First-principles data

ZnTiO3 in P-1, +2% biaxial strain in the (001) plane by HSE06 → calculated E_gap 4.96 eV [measured: unstrained ZnTiO3 (R-3): band gap 3.1 eV]
tetragonal ordered Mg0.2Zn0.8Te in I-4m2 by PBE0-1/3+SOC → calculated E_gap 3.18 eV
hexagonal SrPdAs in P63/mmc by HSE03+SOC → calculated E_gap 0.00 eV
tetragonal CdAl2Te4 in P4/nbm by r2SCAN → calculated E_gap 0.00 eV
monoclinic Ta10NiPt in C2/m by r2SCAN → calculated E_gap 0.00 eV
InN, under +3% shear between [1-100] and [0001] by LDA → calculated E_gap 0.00 eV [measured: unstrained InN (P63mc): band gap 0.7 eV (photoluminescence)]
monoclinic W2OF8 in C2/m, biaxially strained by +2.4% in the (001) plane by v2-sregTM (remark: doubtful: the gap is so narrow that the bands may be crossed or inverted) → calculated E_gap 0.10 eV
Mg3HfZr2Ir3Al3 in Imm2 by r2SCAN+D3(BJ)-ATM → calculated E_gap 1.20 eV
tetragonal GeS2 in I-42d by HSE06 → calculated E_gap 3.73 eV [measured: GeS2 (phase not stated): band gap 3.4 eV]
Ti3TaNb2Mn3Ru3 in Cmm2 by LDA → calculated E_gap 0.00 eV
orthorhombic ordered InP0.25As0.25Sb0.5 in Pmm2 by r2SCANh → calculated E_gap 0.48 eV
cubic RhRu in Pm-3m by PBEsol → calculated E_gap 0.00 eV